Calculated properties

| Compound | Space group | Case | expt. | Functional | Remark | Result |
|---|---|---|---|---|---|---|
| bcc Mo | - | - | - | PBE | - | electronic DOS in a window of about ±0.4 eV centered on the Fermi energy 0.648 states/eV per atom |
| rhombohedral ordered In0.5Ga0.5N | R3m, no. 160 | uniaxial strain ∥ [0001]: +1.5% | In0.5Ga0.5N (alloy, wurtzite, P63mc): band gap 1.75 eV (film, 295 K, optical absorption) | GW (G0W0@PBEsol) | - | calculated energy gap 0.78 eV |
| AuCu3-type ScGa3 | - | - | - | PBEsol | - | conduction-electron mean free path at 300 K 8.375 nm |
| trigonal ordered Ge0.25Si0.75 | P3m1, no. 156 | +1.6% equibiaxial strain in (0001) | - | PET-OMat-S (machine-learned potential) | - | energy relative to the unstrained structure 6.232 meV per atom; direction-averaged in-plane stress σip (positive for tension) 2.910 GPa |
| trigonal WNb2 | P-3m1, no. 164 | - | - | PBEsol | - | theoretical density 12.21 g/cm^3; mean nearest-neighbour distance 2.789 Å; length of lattice vector a 4.557 Å; cell length c 2.795 Å; average distance from the Nb site to its 8 nearest neighbors 2.791 Å |
| orthorhombic ordered Si0.5Ge0.5 | Pmma, no. 51 | - | - | PBEsol | - | GH 56.27 GPa; Hill-averaged Young's modulus 137.1 GPa; isotropic Poisson ratio (VRH) 0.218; hardness (Vickers, empirical estimate) 8.497 GPa; longitudinal sound speed in the polycrystalline material 6.302 km s⁻¹ |
| antiperovskite Sc3InC | Pm-3m | - | - | rev-vdW-DF2 | - | cell volume per atom 18.6 Å³ per atom |
| pyrite FeS2 | Pa-3, no. 205 | - | - | WC | doubtful: the gap is so narrow that the bands may be crossed or inverted | calculated energy gap 0.12 eV |
| CrB-type ScSi | - | - | - | RPBE | - | cell volume per atom 18.5 Å³ per atom |
| trigonal YScGaN3 | P3m1, no. 156 | -0.75% equibiaxial strain in (0001) | - | rVV10 | - | reciprocal of the direction-averaged inverse hole effective mass 0.621 m₀ |
| rhombohedral NaN3 | - | - | - | PBEsol+D3(BJ) | - | electron effective mass 1.45 m₀ |
| wurtzite ZnO | P63mc | -1.5% biaxial strain in the (0001) plane, other dimensions held | unstrained ZnO (P63mc): band gap 3.37 eV (powder, 10 K, photoluminescence) | HSE06@PBE | - | calculated energy gap 2.64 eV |
| trigonal Ga2AlN3 | P3m1, no. 156 | +1% equibiaxial strain in (0001) | - | PBE | - | electron effective mass 0.19 m₀ |
| tetragonal ordered Mg0.5Hg0.5S | P-4m2, no. 115 | +1% equibiaxial strain in (001) | - | PBE+D3 | - | cell volume per atom 24.3 Å³ per atom |
| ceria (CeO2) | - | -2% equibiaxial strain in (001) | unstrained CeO2 (Fm-3m): volume 13.20 Å³/atom (diffraction) | PBEsol | - | cell volume per atom 12.7 Å³ per atom |
| α-Zr | - | 6 GPa | - | EAM (force field) | - | wavenumber of the lowest-lying optical phonon at the Brillouin zone centre (negative if imaginary) 75.04 cm⁻¹ |
| cubic TiRuAl2 | F-43m, no. 216 | - | - | r2SCAN | - | electron effective mass 0.44 m₀ |
| zinc-blende ZnS | - | +1.2% equibiaxial strain in (001) | - | Stillinger-Weber (force field) | - | wavenumber of the lowest-lying optical phonon at the Brillouin zone centre (negative if imaginary) 468.3 cm⁻¹ |
| rhombohedral Cu3AgO2 | R-3m, no. 166 | - | - | PET-OMAD-S (machine-learned potential) | - | cell volume per atom 13.7 Å³ per atom |
| ScAl2N3 | P3m1 | - | - | PBE0 | - | calculated smallest valence-to-conduction band gap at the same k-point 5.004 eV |
| rhombohedral HfSiC2 | R3m, no. 160 | -1.2% equibiaxial strain in (0001) | - | PBEsol | doubtful | reciprocal of the direction-averaged inverse hole effective mass 1.151 m₀ |
| trigonal RuIr | P-3m1, no. 164 | - | - | r2SCAN | - | electronic DOS in a window of about ±0.2 eV centered on the Fermi energy 0.836 states/eV per atom; mean carrier speed at the Fermi energy 5.504 10⁵ m/s; free-carrier plasma energy averaged over all directions 8.097 eV; free-carrier plasma energy in the ab plane 8.529 eV; Drude plasma frequency for light polarized along c 7.154 eV; orientationally averaged ρλ figure of merit 5.171 10⁻¹⁶ Ω m² |
| alpha-MoB2 | P6/mmm, no. 191 | 15 GPa | - | LDA | - | electronic DOS in a window of about ±0.2 eV centered on the Fermi energy 0.459 states/eV per atom; mean carrier speed at the Fermi energy 6.856 10⁵ m/s |
| tetragonal IrO2 | P4_2/mnm, no. 136 | +1.6% equibiaxial strain in (001) | unstrained IrO2 (rutile, P42/mnm): resistivity 28 μΩ cm (single crystal, in the basal plane, 300 K, resistivity), resistivity 49 μΩ cm (single crystal, along c, 300 K, resistivity) | PBEsol | - | ab-plane electron-phonon resistivity at 300 K 7.688 uOhm cm; ρc (phonon-limited, 300 K) 13.14 uOhm cm; total EPC strength λ 0.164; conduction-electron mean free path at 300 K 14.76 nm |